Calculated properties

Zn2SnGePAs3 [P1]
functional: HSE06
volume: 23.4 Å3/atom

ScZrIr2 [Cmmm]
functional: optB88-vdW
volume: 17.5 Å3/atom

CdSbAs [P3m1]
functional: r2SCAN+D4
volume: 24.5 Å3/atom

Hg6STe5 [C222]
functional: r2SCAN
volume: 33.8 Å3/atom

CrGe [P213], biaxial ε∥ = +1.5%, (001) plane
functional: MS-PBEl
volume: 14.0 Å3/atom

TaW2ReP4 [P-6m2]
functional: PBEsol
volume: 14.4 Å3/atom

LaLuZrGa2 [I-4m2], at p = 4 GPa
functional: r2SCAN+SOC
volume: 23.6 Å3/atom

InAuSb2 [Pmm2]
functional: mBEEF
volume: 24.5 Å3/atom

Mg3Sc3Pt2 [P-62m]
functional: MS-PBEl
volume: 20.8 Å3/atom

ZnIn2Se4 [P-42m]
functional: HISS
volume: 27.1 Å3/atom
observed: ZnIn2Se4 (I-4): volume = 26.60 Å³/atom (diffraction)

antifluorite Na2O
functional: PET-OMAD-S (machine-learned potential)
volume: 14.2 Å3/atom
observed: volume = 14.25 Å³/atom (diffraction)

Pt4AlGa3Ge4 [P-43m]
functional: CHGNet 0.3.0 (machine-learned potential)
volume: 18.2 Å3/atom